According to HSE06, Zr substituting for Y in Y4ScSe4 in I4/m (1 in 16) has a substitutional energy of 1.34 eV.
According to r²SCAN, Ti3Nb3Ge2Si in P-62m has a lattice parameter along the a axis of 6.839 angstrom, a cell length c of 3.606 angstrom, a density ρ of 6.772 g cm⁻³, a mean distance to the closest neighbouring atom of 2.598 angstrom and a shortest interatomic distance d<sub>min</sub> of 2.483 angstrom.
According to r²SCAN+rVV10, As on the Bi site in mullite-type Bi<sub>2</sub>Fe<sub>4</sub>O<sub>9</sub> (on 1 of 4 sublattice sites) (remark: not the ground state) has a calculated width of the largest electronic gap close to E<sub>F</sub> of 0.803 eV and a calculated ε(lowest unoccupied) − ε(highest occupied) of 0.803 eV. When undoped Bi2Fe4O9 (Pbam) is measured, the band gap is 2.1 eV (approximate value).
At the HSE06 level, Mo on the Ge site (5-fold site) in Ru<sub>2</sub>Ge<sub>3</sub> in P-4c2 (8.33% Mo-doped) shows a calculated width of the largest electronic gap close to E<sub>F</sub> of 0.314 eV, a calculated ε(lowest unoccupied) − ε(highest occupied) of 0.314 eV, a total spin moment per cell of 2 μB and a maximum spin magnetic moment on a single atom of 1.211 μB. Experimentally, undoped Ru2Ge3 (high-temperature, P-4c2) has a band gap of 0.34 eV (thermal gap).
At the HSE06 level, RbNa<sub>5</sub>As<sub>2</sub> in Immm shows a calculated VBM–CBM gap of 0.35 eV.
According to LDA, a neutral Al-on-Mn antisite defect in CaMn<sub>4</sub>Al<sub>8</sub> in I4/mmm (26 atoms/cell) (remark: not the ground state; doubtful) has an electronic DOS in a window of about ±0.4 eV centered on the Fermi energy of 0.667 states/eV per atom.
At the PBEsol level, a neutral missing Rh atom in Ca<sub>2</sub>RhZn<sub>3</sub> in R-3m (relative to the pure elements, supercell of 24 atoms) shows a formation energy E<sub>f</sub> of 2.06 eV.
At the HISS level, a neutral missing Mg atom (4-fold site) in SrMg<sub>2</sub>Sn<sub>2</sub> in P4/nmm (30 atoms/cell) shows an electronic DOS in a window of about ±0.4 eV centered on the Fermi energy of 0.253 states/eV per atom.
At the HSE12 level, the (0 0 1) surface plane of MgLa<sub>3</sub>Al in Cmcm (5.4 Å slab) shows an electronic DOS in a window of about ±0.2 eV centered on the Fermi energy of 0.672 states/eV per atom.
According to MS-PBEl, Mo on the Zr site (8-fold site) in D88 Zr<sub>5</sub>Si<sub>3</sub> (on 1 of 20 sublattice sites) has an electronic DOS in a window of about ±0.4 eV centered on the Fermi energy of 0.516 states/eV per atom.
According to LDA, a (100) film of CoZnSn (about 10 Å thick (on the ordered crystal's own axes), with Fe for the outermost Co) has an electronic DOS in a window of about ±0.2 eV centered on the Fermi energy of 0.843 states/eV per atom, a spin polarisation in the vicinity of the Fermi level of -27.15 % and a maximum spin magnetic moment on a single atom of 2.032 μB.
According to HSE06, CdZn3O4 in Pmn21 has a calculated width of the largest electronic gap close to E<sub>F</sub> of 1.999 eV and a calculated ε(lowest unoccupied) − ε(highest occupied) of 1.999 eV. In the lab, CdZn3O4 (alloy, P63mc) shows a band gap of 2.46 eV (film, near-band-edge luminescence).